| compound | symmetry | case | expt. | method | result |
|---|---|---|---|---|---|
| cobalt phosphoselenide | P2₁3, no. 198 | - | - | HSEsol | mean atomic volume 13.9 Å3/atom |
| BeZnSTe | R3m, no. 160 | -0.8% [0001] uniaxial strain | - | HSE06 | computed direct band gap 1.826 eV |
| hafnium trialuminide | Pm3̄m, no. 221 | under an applied pressure of 12 GPa | HfAl3 (I4/mmm) at ambient pressure: band gap = 0 eV (metallic, no gap) | HSE06 | computed band gap 0.00 eV |
| Nb₄B₂SnGe | P6̄m2, no. 187 | - | - | LDA | mean density of states in a window of roughly ±0.2 eV centred on E_F 0.507 states/eV per atom |
| BaMg₂Cu₂ | I4/mmm, no. 139 | -0.75% [001] uniaxial strain | - | r2SCAN | mean atomic volume 23.5 Å3/atom |
| TeSe₃O₈ | C2, no. 5 | - | - | r2SCAN | harmonic mean of the directional hole effective masses 2.458 m_0; ω_max(Γ) of the simulation cell 872.9 cm-1 |
| potassium monoxide | P4₂/mnm, no. 136 | - | - | PET-OMAD-S (machine-learned potential) | lowest zone-center optical phonon frequency (negative if imaginary) 62.82 cm-1 |
| AgCu₆Ge | P6̄m2, no. 187 | - | - | HISS | mean density of states in a window of roughly ±0.2 eV centred on E_F 0.211 states/eV per atom |
| AgFeSb | P4/nmm, no. 129 | - | - | r2SCAN | mean atomic volume 18.7 Å3/atom |
| KNa₂TlCl₄ | P2/m, no. 10 | - | - | HSE06 | mean atomic volume 27.6 Å3/atom |
| Pd2Tl3 | P-3m1 | - | - | r2SCAN+D3(BJ) | mean density of states in a window of roughly ±0.2 eV centred on E_F 0.281 states/eV per atom |
| cubic calcium zirconium hexafluoride | Fm3̄m, no. 225 | under biaxial strain of +0.8% in the (001) plane | - | PBEsol | lowest zone-center optical phonon frequency (negative if imaginary) 42.78 cm-1; ε_∞ (isotropic average) 1.978; long-wavelength index of refraction (isotropic average) 1.406; optical birefringence (extraordinary minus ordinary) 0.000 |
| Pt₂NiGa | P4/mmm, no. 123 | under +2.25% shear between [001] and [100] | - | r2SCAN | ⟨d_NN⟩ 2.631 angstrom; shortest bond length from Ni to its first coordination sphere 2.631 angstrom; longest Ni–neighbour distance in the first coordination sphere 2.755 angstrom |
| Mg₅Zn₂O₇ | I4/mmm, no. 139 | under an applied pressure of 10 GPa | - | AM05 | computed direct band gap 3.915 eV |
| Mg₂ScWS₆ | R3, no. 146 | - | - | r2SCAN+D3(BJ)-ATM | mean density of states in a window of roughly ±0.4 eV centred on E_F 0.408 states/eV per atom |
| KTaO3 | Pm-3m | - | smallest direct gap = 4.15 eV (295 K, spectroscopic ellipsometry) | PBEsol0 | computed direct band gap 4.812 eV |